First-principles data

Task: estimate the r2SCAN+U result for ZnMo2O4 (space group F-43m) (no spin).
Answer: calculated smallest direct gap 2.00 eV

Task: estimate the HSE06 result for perovskite LuGaO3 (space group Pnma).
Answer: calculated smallest direct gap 5.74 eV and calculated E_gap with SO coupling 5.71 eV

Q: What does r2SCAN+rVV10 give for LN-type zinc metatitanate?
A: The calculated smallest direct gap is 3.32 eV.
In the lab, ZnTiO3 (R-3) shows a band gap of 3.06 eV.

Task: estimate the HSE06 result for CsLiMg3Bi2Se (space group Aem2, no. 39).
Answer: calculated smallest direct gap 1.63 eV

Q: What does HSE06 give for Mg5ZrTa2N8 (space group Cm)?
A: The calculated smallest direct gap is 4.21 eV.

Task: estimate the r2SCANh result for LiAlAs2 (space group Pca21, no. 29).
Answer: calculated smallest direct gap 1.40 eV, calculated E_gap with SO coupling 1.35 eV, mass density 3.93 g cm⁻³ and energy above the convex hull of competing phases 162 meV per atom

Task: estimate the HSE06 result for CuScS2 (space group P3m1, no. 156).
Answer: calculated smallest direct gap 2.67 eV
When it is measured, the smallest direct gap is 2.3 eV (optical absorption).

Task: estimate the HSE06 result for BaY2(O2)F6 (space group C2/m, no. 12).
Answer: calculated smallest direct gap 5.36 eV

Task: estimate the HSE06 result for LiAgF4 (space group C2/c, no. 15).
Answer: calculated smallest direct gap 3.52 eV

Q: What does HSE06 give for Mg2SnSe4 (space group Cmmm, no. 65)?
A: The calculated smallest direct gap is 1.27 eV.

Task: estimate the HSE06 result for Pt6AsS11 (space group P2/m).
Answer: calculated smallest direct gap 0.82 eV

Task: estimate the HSE06 result for CsCuTe (space group P63/mmc, no. 194).
Answer: calculated smallest direct gap 1.56 eV and calculated E_gap with SO coupling 1.32 eV